DFT results

r2SCAN+rVV10 predicts that C9H7FO4 (P-1, #2) has a volume of 9.4 Å³/atom. In experiments on it, the volume is 10.56 Å³/atom (296 K, diffraction). r²SCAN gives ordered BaPd2Sb1.5P0.5 (P-4m2, #115) a volume of 23.4 Å³/atom. r²SCAN gives SrCaCuO2Cl2 (I4mm, #107) a volume of 16.9 Å³/atom. r²SCAN predicts that Sc2Rh4Ir2C (I4/mmm) has a volume of 14.0 Å³/atom.